{"compound": "trigonal YScInN3", "space_group": "#156", "system": "-2.25% biaxial strain parallel to (10-10)", "method": "PET-MAD-S 1.6 (machine-learned potential)", "V/N [A^3/atom]": 12.4}
{"compound": "hexagonal Ti3FeIrGa3", "space_group": "#174", "method": "r2SCAN", "D(E) averaged from about 0.4 eV below to about 0.4 eV above EF [states/eV per atom]": 0.513, "highest phonon frequency at q = 0 for the cell used in the calculation [cm^-1]": 304.7, "mixing energy relative to Ti3Ir2Ga3 and Ti3Fe2Ga3 in the P-62m structure [meV/atom]": -13.79}
{"compound": "cubic Au3In", "space_group": "#221", "method": "PET-OMat-S (machine-learned potential)", "remark": "without LO-TO splitting", "highest optical phonon frequency at Γ [cm^-1]": 122}
{"compound": "B1 lithium fluoride", "method": "PBEsol", "a [Å]": 4.003, "density [g/cm^3]": 2.686, "average distance from each atom to its closest neighbor [Å]": 2.002, "average nearest-neighbor distance around F (CN = 6) [Å]": 2.002, "observed": "a = 4.017 Å, density 2.64 g/cm³ (cubic, 298 K)"}
{"compound": "orthorhombic germanium (Ge)", "space_group": "#65", "method": "SG4", "V/N [A^3/atom]": 18.1, "observed": "Ge (Fd-3m): volume 22.63 Å³/atom (298 K, diffraction)"}
{"compound": "orthorhombic SnSiO4", "space_group": "#65", "system": "under uniaxial strain of +2% in the [001] direction", "method": "SCAN", "V/N [A^3/atom]": 9.9}
{"compound": "tetragonal NaRbK2OI2", "space_group": "#107", "method": "HSE06", "V/N [A^3/atom]": 35.0}
{"compound": "CsErS2", "space_group": "R-3m", "method": "PET-OMat-S (machine-learned potential)", "V/N [A^3/atom]": 28.9}
{"compound": "rhombohedral CsIrS2", "space_group": "#166", "method": "PBEsol", "C13 [GPa]": 43.22, "C33 [GPa]": 99.61, "C44 [GPa]": 40.55, "Poisson's ratio (Voigt–Reuss–Hill average)": 0.257, "polycrystalline longitudinal sound velocity [km s⁻¹]": 4.295, "transverse sound velocity vt of the polycrystalline aggregate [km s⁻¹]": 2.458}
{"compound": "orthorhombic Pd5Zn", "space_group": "#65", "method": "optB86b-vdW", "E_f [eV atom⁻¹]": -0.23}
{"compound": "tetragonal magnesium germanium phosphide (MgGeP2)", "space_group": "#122", "system": "under uniaxial strain of +0.8% in the [001] direction", "method": "PBEsol", "total (electronic + ionic) dielectric constant": 12.1}
{"compound": "cubic WCo2", "space_group": "#227", "method": "SevenNet-0 (machine-learned potential)", "remark": "without LO-TO splitting", "highest optical phonon frequency at Γ [cm^-1]": 402}
{"compound": "orthorhombic Li2CdSnTe2Se2", "space_group": "#42", "method": "HSE06", "E_f [eV atom⁻¹]": -0.78}
{"compound": "Sc2RuNi", "space_group": "P4/mmm", "system": "at 20 GPa", "method": "HSE06", "lowest Γ-point phonon frequency excluding acoustic modes (imaginary reported as negative) [cm^-1]": 170.2}
{"compound": "monoclinic MgHfSiO5", "space_group": "#15", "method": "SevenNet-0+D3(BJ) (machine-learned potential)", "V/N [A^3/atom]": 12.8}
{"compound": "C14 Be2V", "space_group": "P63/mmc", "method": "r2SCAN", "V/N [A^3/atom]": 9.6}
{"compound": "orthorhombic KBaRu2O6", "space_group": "#47", "method": "PBEsol", "remark": "without LO-TO splitting", "highest optical phonon frequency at Γ [cm^-1]": 705}
{"compound": "cubic Sr3PCl3", "space_group": "#221", "method": "BEEF-vdW", "V/N [A^3/atom]": 32.2}
{"compound": "KRhSe2", "space_group": "P-3m1", "method": "r2SCAN", "theoretical lowest direct bandgap [eV]": 1.286}
{"compound": "Rb3AuCl2", "space_group": "Immm", "method": "PBEsol", "V/N [A^3/atom]": 36.8}
{"compound": "rutile GeO2", "space_group": "P42/mnm", "method": "r2SCAN+D3(BJ)", "theoretical band gap Eg [eV]": 2.60, "observed": "band gap 4.68 eV (rutile, 10 K, optical absorption)"}
{"compound": "orthorhombic In4AlAs2Sb3", "space_group": "#44", "method": "PBEsol", "bulk elastic modulus [GPa]": 49}
{"compound": "hexagonal ZrPd2In", "space_group": "#194", "method": "PBEsol", "remark": "without LO-TO splitting", "highest optical phonon frequency at Γ [cm^-1]": 205}
{"compound": "tetragonal Cd2SnSiBi4", "space_group": "#121", "method": "SG4", "V/N [A^3/atom]": 35.2}
{"compound": "zinc-blende strontium oxide", "space_group": "#216", "method": "HSE06+BSE", "ground-state direct-exciton binding energy [eV]": 0.691, "lowest bright exciton energy [eV]": 4.021, "index of refraction n at a wavelength of 589 nm accounting for electron-hole attraction": 1.982, "observed": "SrO (Fm-3m): refractive index 1.8695 (at 600 nm)"}
{"compound": "orthorhombic MoIr5", "space_group": "#65", "method": "PBEsol", "E_f [eV atom⁻¹]": -0.21}
{"compound": "triclinic TiAgF6", "space_group": "#2", "system": "+1% biaxial strain parallel to (001)", "method": "LDA", "total magnetic moment per atom [μB per atom]": 0.12}
{"compound": "cubic Sr5Mg3Ge4", "space_group": "#215", "method": "r2SCAN", "E_f [eV atom⁻¹]": -0.49}
{"compound": "Ga2Al3P3As2", "space_group": "R3m", "system": "-1% biaxial strain in the (0001) plane", "method": "r2SCAN", "lowest Γ-point phonon frequency excluding acoustic modes (imaginary reported as negative) [cm^-1]": 53.26, "ε∞ (isotropic average)": 8.554, "zero-frequency electronic refractive index (directional average)": 2.925}
{"compound": "rhombohedral NaNCO", "space_group": "#148", "method": "CAM-B3LYP", "theoretical lowest direct bandgap [eV]": 9.288}
{"compound": "zinc-blende gallium nitride", "space_group": "#216", "system": "-1.2% biaxial strain parallel to (110)", "method": "HSE06", "theoretical band gap Eg [eV]": 3.11, "observed": "unstrained GaN (zincblende, F-43m): band gap 3.3 eV (0 K, direct)"}
{"compound": "trigonal BaGaAs", "space_group": "#156", "system": "fixed BaGaSb cell", "method": "PBEsol", "remark": "doubtful", "ε∞ (isotropic average)": 22.55, "zero-frequency electronic refractive index (directional average)": 4.748}